PBEsol+U run on ilmenite TiNiO3 (R-3) (remark: not the ground state) finished: computed widest DOS gap near the Fermi level E_F = 2.693 eV, computed energy of the lowest unoccupied state relative to the highest occupied state = 2.693 eV
r²SCAN+D3(BJ) run on ZrBr2I2 (P-1), Ta substituting for Zr, 1 in 6 finished: M_tot per cell = 1 μ_B, maximum site-projected spin moment = 0.637 μ_B
r²SCAN+rVV10+SOC run on HgFr2F2Cl2 (I4/mmm) finished: electron effective mass = 0.52 m_0
LDA run on CaPdAgSi2 (I-4m2), (100) surface, 6.3 Å film (remark: doubtful: it includes the strain energy of another functional's geometry) finished: γ_surf = 1.44 J/m²
GGA-PBEsol run on YZn2Ga (P63/mmc), (10-10) surface, 7.4 Å film finished: γ_surf = 1.44 J/m²
r²SCAN run on Al8P7As (Pm) finished: lattice parameter a = 6.739 Å, lattice parameter b = 3.893 Å, lattice constant c = 12.90 Å
SevenNet-l3i5 (machine-learned potential) run on SnAg2MgSe4 (I-42m) finished: G_H = 12.44 GPa, isotropic Young's modulus in the Voigt–Reuss–Hill (VRH) scheme = 34.13 GPa, C11 = 54.12 GPa, C12 = 40.20 GPa, C13 = 38.27 GPa, C33 = 56.19 GPa
r²SCAN+SOC run on CuSbSnS4 (Imma), Ti substituting for Sn, 1 in 4 finished: substitution energy E_sub = -3.29 eV
r²SCAN run on Ga2SiSe (I-42d) finished: computed widest DOS gap near the Fermi level E_F = 1.384 eV, computed energy of the lowest unoccupied state relative to the highest occupied state = 1.384 eV
PET-OMat-S (machine-learned potential) run on AlGa3Ba2 (Fmmm), Zr substituting for Ba (next to 4 Al and 8 Ga), 1 in 8 finished: substitution energy E_sub = 1.37 eV
WC run on alpha-ReCsO4, (001) facet, 14.7 Å film finished: computed lowest direct bandgap = 4.190 eV
r²SCAN run on HfLaP2 (R-3m), neutral P self-interstitial, 28-atom cell, from the pure elements finished: formation energy = 2.97 eV
r²SCAN run on Co2NiSe4 (C2/m) finished: average DOS within approximately ±0.2 eV of the Fermi level = 0.534 states/eV per atom
r²SCAN run on IrPtSi4 (Fddd), Sb substituting for Si, 1 in 16 finished: substitution energy E_sub = 1.40 eV
HSE run on InCu3Ag2 (P3m1), neutral Cu monovacancy (site 1 of 6), 48-atom cell finished: average DOS within approximately ±0.4 eV of the Fermi level = 0.267 states/eV per atom
GGA-PBEsol run on zircon-type DyAsO4 finished: lattice parameter a = 7.065 Å, lattice constant c = 6.301 Å, mass density = 6.366 g/cm^3, average distance from each atom to its closest neighbor = 1.797 Å [experimental value: a = 7.063, c = 6.304 Å (diffraction)]
PET-OMat-S (machine-learned potential) run on Pd5Cu4 (I4/mmm) finished: B_0 = 156 GPa
r²SCAN run on AlV3Zr2 (R-3m), neutral vanadium on the Al site, 24-atom cell finished: average outward displacement of the defect's nearest neighbors = -0.036 Å, largest atomic shift in the host crystal = 0.107 Å
rVV10 run on Ag2TeI6 (P-31m), sheet, 4 layers finished: energy of cleavage = 0.31 J/m²
vdW-DF3-opt2 run on CuAuPt4 (P4/mmm) (remark: doubtful: it includes the strain energy of another functional's geometry) finished: formation energy per atom = -0.01 eV atom⁻¹
vdW-DF2 run on Bi3Se4 (R-3m), Al substituting for Bi (site 2 of 2), 1 in 12 finished: average DOS within approximately ±0.4 eV of the Fermi level = 0.429 states/eV per atom
HISS+SOC run on SnPbS2 (C2/m), (010) facet, 16.4 Å film (remark: doubtful: the cells may differ in a second way, such as a distortion that only some of them made, so their differences needn't come from the stated change) finished: computed band gap = 1.12 eV [experimental value: bulk SnPbS2 (Pnma): optical gap 1.05 eV]
GGA-PBEsol run on Sc6Si2C (Fm-3m), (111) facet, 10.0 Å film finished: average DOS within approximately ±0.2 eV of the Fermi level = 1.131 states/eV per atom
vdW-DF2 run on AlBa3O5 (I4/mcm), Pb substituting for Al, 1 in 8 finished: substitution energy E_sub = 6.12 eV